Computed values

- δ′-niobium(III) nitride (P63/mmc), P = 2.5 GPa: r2SCAN elastic stiffness constant C13 171.9 GPa, elastic stiffness constant C33 684.6 GPa, elastic stiffness constant C44 217.0 GPa, Poisson's ratio (Voigt–Reuss–Hill average) 0.238, isotropic aggregate V_P 8.709 km/s, isotropic aggregate V_S 5.103 km/s; vs experiment: NbN (hexagonal epsilon-NbN, P63/mmc) at ambient pressure: Poisson's ratio 0.272 (ceramic, 300 K, ultrasonic interferometry), longitudinal speed of sound 8.77 km/s (ceramic, 300 K, ultrasonic interferometry), transverse speed of sound 4.91 km/s (ceramic, 300 K, ultrasonic interferometry)
- HfCu (P4/nmm): SOGGA elastic stiffness constant C13 118.3 GPa, elastic stiffness constant C33 202.2 GPa, elastic stiffness constant C44 79.71 GPa, Poisson's ratio (Voigt–Reuss–Hill average) 0.305, isotropic aggregate V_P 4.275 km/s, isotropic aggregate V_S 2.266 km/s